First-principles data

Al$_2$AsPO$_8$ (space group I$\bar{4}$, #82), -1.2% (001) biaxial strain by DFT-PBE => calculated minimum direct band gap 4.784 eV
zinc-blende HfC, uniaxially strained by +3% along [001] by DFT-PBE => mean atomic volume 16.2 Å³ per atom
HfTiNb$_2$O$_8$ (space group I$\bar{4}$2m, #121) by MACE-MPA-0 (machine-learned potential) => heat of formation -2.95 eV atom⁻¹
HfO2 (space group Pca21) by DFT-r2SCAN => electron band mass 1.88 mₑ
SiO2 (space group I4/mmm), +0.5% biaxial strain in the (001) plane by DFT-PBE => elastic strain energy 0.406 meV per atom, mean in-plane stress (negative in compression) 0.825 GPa
InGaS$_3$ (space group P6$_3$/mmc, #194) by MACE-MPA-0 (machine-learned potential) => lowest Γ-point phonon frequency excluding acoustic modes (imaginary reported as negative) -106.0 1/cm
In$_4$GaP$_5$ (space group Cm, #8), -3% (010) biaxial strain by PET-OMat-S+D3(BJ) (machine-learned potential) => mean atomic volume 23.5 Å³ per atom
InGaP$_2$ (space group Pmn2$_1$, #31), -1.5% (001) biaxial strain by DFT-PBE (remark: doubtful) => static dielectric constant κ 13.8
BaSrTi2O6 (space group P4/mmm), -1.2% uniaxial strain along [100] by rigid-ion Morse (force field) => mean atomic volume 12.4 Å³ per atom
Fe$_8$Co$_5$Ni$_3$ (space group P2/m, #10), -0.8% (001) biaxial strain by DFT-PBEsol => calculated bandgap energy 0.00 eV
Al2PSb (space group R3m), -0.5% biaxial strain in the (0001) plane by DFT (LDA) (remark: without LO-TO splitting) => top zone-centre optical mode 422 1/cm
Si$_6$Ge$_5$Sn (space group P3m1, #156) by PET-OMat-S (machine-learned potential) => lowest Γ-point phonon frequency excluding acoustic modes (imaginary reported as negative) 39.77 1/cm
YInO$_3$ (space group R32, #155) by DFT-PBE => second-order elastic constant C$_{33}$ 185.6 GPa, second-order elastic constant C$_{44}$ 56.13 GPa, Poisson's ratio (Voigt–Reuss–Hill average) 0.324, polycrystalline longitudinal sound velocity 6.081 km/s, v$_t$ (polycrystal) 3.103 km/s, elastic-constant Debye temperature T$_D$ 428.6 K
Sr$_2$ScNbO$_6$ (space group P4/mmm, #123) by DFT-PBE => mean atomic volume 13.7 Å³ per atom
TaMoSe$_4$ (space group Pmmn, #59), +3% (010) biaxial strain by DFT (LDA) (remark: doubtful) => density of electronic states g(E) within roughly 0.4 eV on either side of the Fermi level 0.465 states/eV per atom
ZnHg$_3$Te$_4$ (space group Cm, #8) by MACE-MPA-0 (machine-learned potential) => mean atomic volume 35.1 Å³ per atom
Ga$_5$ScN$_6$ (space group Cm, #8), lattice parameters set to Ga$_5$AlN$_6$ values by DFT-PBEsol => calculated bandgap energy 2.47 eV
LiBeAs (space group P4/nmm, #129), uniaxially strained by +1% along [100] by DFT (LDA) (remark: without LO-TO splitting) => top zone-centre optical mode 568 1/cm
WMoO6 (space group P21/m), +3% uniaxial strain along [001] by MACE-MPA-0 (machine-learned potential) => elastic strain energy 5.511 meV per atom, stress along the uniaxial loading direction (positive for tension) 4.019 GPa
MnZn$_3$ (space group P4/mmm, #123), +1.5% (100) biaxial strain by DFT-PBE => c 3.719 Å, calculated density 7.433 g/cm^3, mean nearest-neighbour (NN) spacing 2.670 Å, shortest center-to-vertex distance in the Zn coordination polyhedron 2.670 Å, distance from zinc to the furthest atom in its first coordination sphere 2.747 Å, ε$_{zz}$ (z normal to the (100) plane) -1.192 %
PtCu$_2$ (space group P$\bar{3}$m1, #164), +1.5% (0001) biaxial strain by SCAN => density of electronic states g(E) within roughly 0.2 eV on either side of the Fermi level 0.365 states/eV per atom, average Fermi velocity 8.307 10⁵ m/s
InTaSe$_4$ (space group P$\bar{6}$m2, #187) by DFT-r2SCAN => calculated bandgap energy 0.00 eV
cubic BAs (space group F-43m), -1.6% biaxial strain in the (001) plane by RPBE => mean atomic volume 14.1 Å³ per atom [experiment: unstrained BAs (F-43m): volume = 13.63 Å³/atom (diffraction)]
Zr$_2$SSe$_3$ (space group P3m1, #156) by PBE+D3(BJ) => Hill-averaged shear modulus G$_H$ 26.38 GPa, polycrystalline Young's modulus (Hill) 63.89 GPa, second-order elastic constant C$_{11}$ 115.5 GPa, second-order elastic constant C$_{12}$ 23.24 GPa, second-order elastic constant C$_{13}$ 9.84 GPa
Ca$_4$PI$_5$ (space group I4/mmm, #139) by DFT (LDA) => mean atomic volume 36.5 Å³ per atom
Ge$_2$SSe, 2D sheet by DFT-PBEsol (remark: doubtful: it relaxed to a cell whose proportions differ from the given one's by over 8%; without LO-TO splitting) => top zone-centre optical mode 311 1/cm
MnCoTe$_2$S$_2$ (space group Pm, #6), +3.6% biaxial strain in (001), no Poisson relaxation by DFT-PBE (remark: doubtful) => mean nearest-neighbour (NN) spacing 2.410 Å, shortest center-to-vertex distance in the S coordination polyhedron 2.300 Å, distance from sulfur to the furthest atom in its first coordination sphere 2.900 Å
SnGeSTe (space group R3m, #160), -3.6% (0001) biaxial strain by DFT-PBEsol => elastic strain energy 19.65 meV per atom, mean in-plane stress (negative in compression) -3.351 GPa
Ba$_3$Zr$_2$S$_4$Te$_3$ (space group I4mm, #107), under 4 GPa by DFT-PBE => lattice constant a 5.001 Å, c 28.42 Å, calculated density 5.165 g/cm^3, mean nearest-neighbour (NN) spacing 2.731 Å, shortest center-to-vertex distance in the Zr coordination polyhedron 2.326 Å, distance from zirconium to the furthest atom in its first coordination sphere 2.685 Å
YCu$_4$Al$_8$ (space group I4/mmm, #139), uniaxially strained by +1.5% along [110] by DFT-PBE => lattice constant a 8.882 Å, c 5.135 Å, calculated density 4.583 g/cm^3, mean nearest-neighbour (NN) spacing 2.648 Å, shortest center-to-vertex distance in the Al coordination polyhedron 2.573 Å, distance from aluminum to the furthest atom in its first coordination sphere 3.201 Å [experiment: unstrained YCu4Al8 (Mn12Th type, I4/mmm): a = 8.748, c = 5.146 Å]
ZrN (space group P63/mmc), started as NiAs type by DFT-PBEsol => mean atomic volume 12.3 Å³ per atom [experiment: ZrN (Fm-3m): volume = 11.99 Å³/atom (diffraction)]
PbZr$_3$C$_2$Ge$_2$ (space group Cmm2, #35) by DFT-PBE => density of electronic states g(E) within roughly 0.2 eV on either side of the Fermi level 0.594 states/eV per atom